| Crystal | Symmetry | Case | Functional | Result | lab value |
|---|---|---|---|---|---|
| tetragonal AuLiRb2H6 | #139 | - | DFT (r2SCAN) | calculated lowest direct band-gap energy E_dir 3.038 eV | - |
| MgIn2SiN4 | I-42m | - | LAK | calculated lowest direct band-gap energy E_dir 2.249 eV | - |
| tetragonal AlNa2H5 | #123 | - | optB88-vdW | calculated lowest direct band-gap energy E_dir 2.431 eV | - |
| BiTlF6 | Fm-3m | -2.4% uniaxial strain along [001] | HLE17 | calculated lowest direct band-gap energy E_dir 3.734 eV | - |
| baddeleyite-type TaNO | - | [001]–[010] shear strain: +1.5% | DFT-PBEsol | calculated lowest direct band-gap energy E_dir 2.115 eV | unstrained TaNO (P21/c): smallest direct gap 2.67 eV (powder, optical) |
| trigonal PbHfSi2O8 | #143 | - | rSCAN | calculated lowest direct band-gap energy E_dir 2.323 eV | - |
| TePCl | P3m1 | on the lattice of TeAsCl | HSE06+D3 | calculated lowest direct band-gap energy E_dir 1.578 eV; G_Hill 14.42 GPa; Young's modulus (Voigt–Reuss–Hill average) 33.16 GPa; C11 74.63 GPa; C12 9.83 GPa; C13 3.18 GPa | - |
| monoclinic Zn2SnMgO4 | #10 | - | hybrid DFT (HSE06) | calculated lowest direct band-gap energy E_dir 2.041 eV | - |
| BiSbSe4 | P-1 | - | GLLB-SC | calculated lowest direct band-gap energy E_dir 1.480 eV | - |
| Bi2LaAlO6 | R3 | - | hybrid DFT (HSE06) | calculated lowest direct band-gap energy E_dir 4.093 eV; median ħω of optical transitions 7.962 eV | - |
| cinnabar-type HgSe | P3221 | - | evGW@r2SCAN | calculated lowest direct band-gap energy E_dir 1.762 eV; median ħω of optical transitions 4.524 eV | HgSe (F-43m): band gap 0.0 eV (zero-gap material) |
| monoclinic Nb2SnO6 | #15 | - | mBEEF | calculated lowest direct band-gap energy E_dir 2.227 eV | - |